Task: estimate the DFT-LDA result for sodium tetrafluoroaurate(III) (NaAuF4) (I4/mcm).
Answer: theoretical gap between filled and empty levels 1.930 eV

Task: estimate the GGA-PBEsol result for KH2N (P4_2/ncm).
Answer: volume 12.4 Å³ per atom
As measured, KH2N (P21/m) has a volume of 13.86 Å³/atom (diffraction).

Q: What does SevenNet-0 (machine-learned potential) give for GeF2 (P41212)?
A: The formation energy is -2.09 eV per atom.
In the lab, GeF2 (P212121) shows a formation enthalpy of -157.35 kcal/mol (298 K).

Q: What does r²SCAN give for the (100) surface of In5PAs4 (I-4m2) (6.5 Å film)?
A: The theoretical band gap is 0.78 eV.

Task: estimate the r²SCAN result for the (11-20) surface of SnSi2Ge3 (P3m1) (H-passivated thin film, t = 6.1 Å).
Answer: electron affinity 3.13 eV

Task: estimate the DFT-LDA result for a (111)-oriented slab of elemental rhodium (Rh) (~11 Å thick).
Answer: density of states within about 0.2 eV of the Fermi level 1.542 states/eV per atom

Task: estimate the r²SCAN+D3(BJ) result for a sheet of Sn2S3Se (Cm) (1 layer).
Answer: hole mass (harmonic mean over directions) 0.473 m_e

Q: What does r²SCAN give for a neutral Ge-on-Si antisite (Ge_Si) (site 4 of 5) in Ti4GeSi7 (C2) (24-atom host supercell)?
A: The mean outward shift of the defect site's first shell of neighbours is 0.025 Å and the largest shift of a host atom is 0.048 Å.

Q: What does GGA-PBE give for CuZnSe2 (R3m)?
A: The volume is 22.2 Å³ per atom.

Task: estimate the B3LYP result for SrCaPb2Ti4O12 (I4/mmm).
Answer: theoretical band gap 3.64 eV

Q: What does DFT-LDA give for TiMo3C2N2 (P-3m1)?
A: The density of states within about 0.4 eV of the Fermi level is 0.338 states/eV per atom.

Q: What does optB88-vdW give for PbSiGeC (I2_12_12_1) (remark: doubtful: it includes the strain energy of another functional's geometry)?
A: The energy of mixing from PbSiGe2 and PbSiC2 in the P-4m2 structure is 108.4 meV/atom.

Q: What does r²SCAN give for the (110) surface of FeCo2Pt (Pmmm) (slab thickness = 6.3 Å)?
A: The density of states within about 0.2 eV of the Fermi level is 0.930 states/eV per atom, the spin polarisation near the Fermi level is -71.26 % and the largest spin moment on one atom is 3.121 μB.

Q: What does GGA-PBEsol give for a neutral Sn vacancy in delta-AuSn (P63/mmc) (32-atom cell)?
A: The mean outward shift of the defect site's first shell of neighbours is 0.042 Å and the largest shift of a host atom is 0.114 Å.

Q: What does GGA-PBEsol give for rocksalt indium mononitride (Fm-3m) (remark: doubtful: the average over energy may be far from the value at the Fermi level itself, and can even change the other way)?
A: The density of states within about 0.4 eV of the Fermi level is 0.180 states/eV per atom.

Q: What does HSE give for the (11-20) surface of AgScS2 (R3m) (slab thickness = 7.5 Å)?
A: The ionization energy is 6.42 eV.